At the DFT-r2SCAN level, SrZrO2Se (P4mm) shows a mass density of 4.917 g/cc, an avg. NN distance rNN of 2.278 angstrom, an a of 4.014 angstrom, a lattice constant c of 6.074 angstrom and a first-shell ⟨d⟩ at the Se site of 2.574 angstrom.
At the DFT-r2SCAN level, γ-LiBO2 shows a theoretical direct gap Eg,dir of 8.204 eV. As measured, LiBO2 (P21/c) has an optical gap of 7.56 eV (vacuum-UV transmission cutoff).
At the DFT (LDA) level, MgCdZn2O4 (Amm2) shows an effective mass of electrons of 0.16 m₀.
According to DFT-HSE06, CrV2Nb3 (Cmmm, #65) (+3.6% isotropic strain within the (001) plane) has a mean atomic volume of 15.8 Å³/atom.
According to DFT-PBEsol, Ga2Al3O8 (C2/m) (-1% biaxial strain in the (010) plane) (remark: without LO-TO splitting) has a top zone-centre optical mode of 771 cm-1.
According to r2SCAN-L, AlScN2 (C2/m) (-1.5% biaxial strain in the (100) plane) has a theoretical electronic band gap of 0.91 eV.
According to DFT-HSE06, CuRh2Hf (P4/mmm, #123) has a K0 of 204 GPa.
At the PET-MAD-S 1.6 (machine-learned potential) level, YCaKF6 (P-6, #174) shows a lowest zone-center optical phonon frequency (negative if imaginary) of 66.88 cm-1.